1. LiCrO2 in C2/m: SevenNet-0 (machine-learned potential) (remark: doubtful) average volume per atom 9 Å3/atom [lab value: LiCrO2 (R-3m): volume = 8.76 Å³/atom (diffraction)]
2. AlAs<sub>2</sub>B<sub>3</sub>N<sub>2</sub> in No. 25: r²SCAN+rVV10 average volume per atom 13 Å3/atom
3. AlO<sub>3</sub>Sc in No. 161: PBE average volume per atom 10 Å3/atom [lab value: AlO3Sc (Pnma): volume = 9.30 Å³/atom (diffraction)]
4. O<sub>8</sub>V<sub>3</sub>W in No. 12: PBEsol average volume per atom 10 Å3/atom